Relaxed structures from a DFT study of GaP (F-43m) with C on 3.12% of the Ga sites (7.7×10²⁰ cm⁻³); periodic array of neutral dopants, at the undoped r2SCAN lattice

They can include metastable forms, forms that only their symmetry keeps from distorting, and reference structures, such as a clean host or a free molecule. Many lattices were held, and may come from another functional.

A doped cell (1 C, 31 Ga and 32 P atoms), relaxed in r2SCAN on the undoped crystal's lattice:
64
Lattice="10.904 0 0 0 10.904 0 0 0 10.904" pbc="T T T"
C 0 0 0
Ga 5.452 0 0
Ga 8.24 2.664 0.012
Ga 0 5.452 0
Ga 5.452 5.452 0
Ga 2.664 8.24 0.012
P 1.175 1.175 1.175
P 9.729 9.729 1.175
P 6.815 1.362 1.362
P 4.058 4.058 1.353
P 9.542 4.089 1.362
P 1.362 6.815 1.362
P 6.846 6.846 1.353
P 4.089 9.542 1.362
Ga 8.24 0.012 2.664
Ga 5.442 2.725 2.725
Ga 10.892 2.664 2.664
Ga 2.725 5.442 2.725
Ga 8.179 5.462 2.725
Ga 0.012 8.24 2.664
Ga 5.462 8.179 2.725
Ga 2.664 10.892 2.664
P 4.058 1.353 4.058
P 9.542 1.362 4.089
P 1.353 4.058 4.058
P 6.816 4.088 4.088
P 4.088 6.816 4.088
P 9.551 6.846 4.058
P 1.362 9.542 4.089
P 6.846 9.551 4.058
Ga 2.725 2.725 5.442
Ga 8.179 8.179 5.442
Ga 0 0 5.452
Ga 5.452 0 5.452
Ga 8.179 2.725 5.462
Ga 0 5.452 5.452
Ga 5.452 5.452 5.452
Ga 2.725 8.179 5.462
P 1.362 1.362 6.815
P 6.846 1.353 6.846
P 4.088 4.088 6.816
P 9.551 4.058 6.846
P 1.353 6.846 6.846
P 6.816 6.816 6.816
P 9.542 9.542 6.815
P 4.058 9.551 6.846
Ga 2.664 0.012 8.24
Ga 0.012 2.664 8.24
Ga 5.462 2.725 8.179
Ga 8.179 5.442 8.179
Ga 2.725 5.462 8.179
Ga 5.442 8.179 8.179
Ga 10.892 8.24 8.24
Ga 8.24 10.892 8.24
P 4.089 1.362 9.542
P 1.362 4.089 9.542
P 9.542 6.815 9.542
P 6.815 9.542 9.542
P 6.846 4.058 9.551
P 4.058 6.846 9.551
P 9.729 1.175 9.729
P 1.175 9.729 9.729
Ga 2.664 2.664 10.892
Ga 8.24 8.24 10.892
